Simulation summary

When orthorhombic NaGe₃P₃ (Pmc2₁) is calculated with optB88-vdW, the theoretical smallest direct band-gap energy E_g,dir is 1.41 eV.
When La2MgTiO6 (P21/c) is calculated with r²SCAN+rVV10, the heat of formation is -3.63 eV/atom.
We ran DFT (LDA) on monoclinic KInS₂ (C2/c) and found that its atomic volume is 26.3 A^3/atom. Experimentally, it has a volume of 27.91 Å³/atom (diffraction).
We ran PBEsol-1/2 on orthorhombic NaIn(TeO₃)₂ (Pbca) (based on the r2SCAN crystal structure) and found that its theoretical smallest direct band-gap energy E_g,dir is 4.41 eV.
When K3SbS4 (Cmc21) is calculated with BEEF-vdW, the cell length a is 10.981 Å, the b-axis lattice constant is 11.575 Å and the c is 7.869 Å. In experiments on K3SbS4 (Cmc21), a = 10.712, b = 11.289, c = 7.705 Å (diffraction, on the paper's own axes).
We ran B3LYP on CaFeSi2O6 (C2/c) (remark: in its own antiferromagnetic order) and found that its magnetic moment per atom is 0.00 μ_B/atom.
We ran vdW-DF2 on B1 manganese monoxide and found that its atomic volume is 11.6 A^3/atom. Experimentally, MnO (Fm-3m) has a volume of 10.99 Å³/atom (diffraction).
When orthorhombic Ba₂GdInTe₅ (Cmc2₁) is calculated with r²SCAN+D3, the heat of formation is -1.57 eV/atom.
We ran rev-vdW-DF2 on monoclinic CaSi₂O₅ and found that its elastic stiffness coefficient c33 is 354 GPa, its elastic stiffness coefficient c44 is 22.5 GPa and its elastic stiffness coefficient c66 is 88.3 GPa.
When monoclinic Bi₇O₅F₁₁ (C2) is calculated with DFT (PBEsol), the atomic volume is 14.8 A^3/atom. In the lab, it shows a volume of 14.85 Å³/atom (293 K, diffraction).
When hexagonal Hg₃AsS₄Cl (P6₃mc) is calculated with rev-vdW-DF2, the theoretical band gap E_g is 1.30 eV. Experimentally, it has an optical gap of 2.41 eV (taken as an indirect gap, at room temperature, from a Tauc plot of absorption, on a single crystal).
When cubic HgCr₂S₄ (mercury chromium sulfide) (Fd3̄m) is calculated with PBE0 (remark: without LO-TO splitting), the highest Γ-point phonon frequency is 389 cm^-1.
When NaCl-type samarium monosulphide (4f electrons treated as valence) is calculated with B3LYP, the characteristic Debye temperature Θ is 270 K. Measurements on it find a Debye temperature of 155 K (NaCl type, 298 K, diffraction, X-ray Debye-Waller factors).
When K2WO4 (C2/m) is calculated with revPBE, the heat of formation is -2.14 eV/atom. In the lab, it shows a formation enthalpy of -1580 kJ/mol (monoclinic).
When tetragonal BaCuTeF (P4/nmm) (based on the r2SCAN crystal structure) is calculated with PBE0, the theoretical band gap E_g is 2.60 eV. Measurements on BaCuTeF (P4/nmm) find a band gap of 2.3 eV (P4/nmm, 298 K, bulk).
We ran DFT (LDA) on isoferroplatinum (FePt₃) and found that its cell length a is 3.822 Å. In experiments on it, a = 3.86 Å (L1_2 cubic).